Computed values

r2SCAN predicts that trigonal YZrTaO$_6$ (P-31c) has a CBM effective mass of 1.29 m₀.

PET-MAD-S 1.6+D3(BJ) (machine-learned potential) predicts that monoclinic SnPt$_2$Se$_6$ (C2/m) has an average volume per atom of 23 Å^3/atom.

PBEsol predicts that rhombohedral MgCrBr$_6$ (R-3) has a net spin moment of 0.3 μB/atom.

HISS predicts that rhombohedral Au$_3$Cu$_2$ (R-3m) has an average DOS within approximately ±0.2 eV of the Fermi level of 0.223 states/eV per atom.

SevenNet-0 (machine-learned potential) gives Yb2H3Br (P-3m1) an elastic constant C$_{44}$ of 30.62 GPa, a ν (Hill average) of 0.211, an isotropic aggregate V$_P$ of 3.047 km s⁻¹, a transverse elastic wave velocity in the polycrystal of 1.844 km s⁻¹ and a θ$_D$ from elastic constants of 246.3 K.

HLE17 predicts that cubic perovskite SrFeO3 (Pm-3m) has an average DOS within approximately ±0.2 eV of the Fermi level of 0.202 states/eV per atom, a degree of spin polarisation around E$_F$ of 8.53 % and a maximum spin magnetic moment on a single atom of 3.421 μB. Measurements on it find an ordered moment of 2.7 μB (cubic perovskite, for Fe, spiral order, near-stoichiometric oxygen).

revTPSS gives cubic NiCu (Pm-3m) a formation energy of 0.1 eV per atom.

LDA gives orthorhombic SiSSe (Pmm2) a formation energy of -0.5 eV per atom.

HSE06 gives rhombohedral LaZnPS (R-3m) a calculated E$_g$ of 0.9 eV.

PBEsol gives tetragonal Ta$_3$Al (P4/mmm) (constrained to the V$_3$Al lattice) a calculated E$_g$ of 0.0 eV. In the lab, unstrained Ta3Al (phase not stated) shows a band gap of 0 eV (metallic, no gap).

MACE-MPA-0 (machine-learned potential) gives Hf2TiO (Cc) an average volume per atom of 16 Å^3/atom.

PBEsol predicts that rhombohedral MoCo (R-3m) (remark: not the ground state) has a calculated E$_g$ of 0.0 eV.

r²SCAN+SOC predicts that trigonal CoAs$_2$O$_6$ (P-31m) has a net spin moment of 0.3 μB/atom.

r²SCAN+rVV10 gives alpha-SnSe (Pnma) (+1.12% shear strain between [010] and [001]) a hole effective mass (harmonic mean over directions) of 0.316 m₀, a strain energy E$_s$ of 0.368 meV atom⁻¹ and a τ of 0.384 GPa. When unstrained SnSe (orthorhombic Pnma (layered, black-phosphorus-like)) is measured, the hole mass is 0.2 m_e (Shubnikov-de Haas oscillations).

PET-OMat-S (machine-learned potential) predicts that orthorhombic Zr$_2$RuSi$_2$ (Immm) has a lowest zone-center optical phonon frequency (negative if imaginary) of 151.3 cm^-1.

HSE06 predicts that cubic TaCoCu$_4$ (F-43m) has an average volume per atom of 12 Å^3/atom.